First-principles data

At the vdW-DF2 level, the (100) face of BiIn₂Sr (Pmmn) (7.3 Å slab) (remark: doubtful) shows a WF of 3.09 eV.

At the DFT-PBEsol level, the (100) face of AlSi₂Zr₂ (Immm) (3.9 Å slab) shows a WF of 4.41 eV.

According to HISS, a two-dimensional structure of GeSnTe₃ (P-31m) (2L) has a WF of 5.20 eV.

At the DFT (r2SCAN) level, the (100) face of GeMnZr (I4/mmm) (11.3 Å slab) shows a WF of 4.10 eV.

According to DFT (r2SCAN), the (100) face of Ba₂Cu₃O₂Se₂ (I4/mmm) (8.0 Å slab) (remark: doubtful) has a WF of 4.29 eV.

At the TM level, a (110) film of VNi (about 9 Å thick ({100} on the underlying cubic axes), with Pt for the outermost Ni) shows a WF of 4.83 eV.

At the hybrid DFT (HSE06) level, a thin (100)-oriented layer of Ba₃In₂Pd₇ (about 14 Å thick, orientation given in the ordered crystal's axes, with magnesium in place of the outermost indium) (remark: doubtful: a label or description may not fit the structure that was computed) shows a WF of 3.11 eV.

According to HISS, the (001) surface of Co2SnGe (P21/c) (5.4 Å film) (remark: doubtful) has a WF of 4.47 eV.

According to mBEEF, the (101) face of Fe₂Hf₃In (P4/mmm) (11.7 Å slab) has a WF of 3.69 eV.

In experiments on TaSe2 (P63/mmc), the work function is 5.5 eV (film, 4 layers, in-situ ultraviolet photoemission). According to rVV10, a two-dimensional structure of TaSe₂ (tantalum diselenide) (Cmce) (2L) has a WF of 5.53 eV.

According to DFT (r2SCAN), the (100) face of Cu₂MnNi (I4/mmm) (3.5 Å slab) has a WF of 4.29 eV.

According to r2SCAN+SOC, the (010) face of HfRhSi (Pnma) (7.8 Å slab) has a WF of 4.45 eV.

According to HSEsol, a tellurium-for-chlorine substitution in a sheet of AsCaClZn (on 1 of 8 sublattice sites) (remark: doubtful) has a WF of 5.27 eV.

According to r2SCAN+SOC, the (100) face of CuGaPt₂Sr (I-4m2) (6.3 Å slab) has a WF of 3.71 eV.

At the hybrid DFT (HSE06) level, the (001) surface of FeNi2 (Cmcm) (3.5 Å film) (remark: doubtful: the cells may be in different spin or electronic states, so their differences needn't come from the stated change) shows a WF of 4.37 eV.

According to HSE06+D3(BJ), a two-dimensional structure of Se₁₂Ta₇ (C2/m) (1 layer thick) has a WF of 5.58 eV.

According to DFT (r2SCAN), the (110) face of Ru₅V₄Zr (P4/mmm) (4.2 Å slab) has a WF of 4.46 eV.

At the hybrid DFT (HSE06) level, a thin (100)-oriented layer of GeMnNi₄ (about 11 Å thick, orientation given in the ordered crystal's axes, with iron in place of the outermost nickel) (remark: doubtful) shows a WF of 3.76 eV.

At the DFT-PBEsol level, the (010) surface of Mg2GaGe (P21/m) (4.0 Å film) shows a WF of 3.96 eV.

According to MGGAC, the (110) face of Cu₂IrNi (P4mm) (7.4 Å slab) has a WF of 4.96 eV.

According to DFT (r2SCAN), the (11-20) face of Co₄FeNi₂ (R3m) (4.9 Å slab) has a WF of 4.40 eV.

According to MGGAC, a thin (100)-oriented layer of CaCuRuSi₂ (thickness t ≈ 8 Å) has a WF of 3.98 eV.

At the DFT-PBEsol level, a sheet of Ti2MnTe6 shows a WF of 4.70 eV.

According to DFT (LDA), the (10-10) surface of SrCaF2 (R-3m) (11.8 Å film) has a WF of 1.72 eV.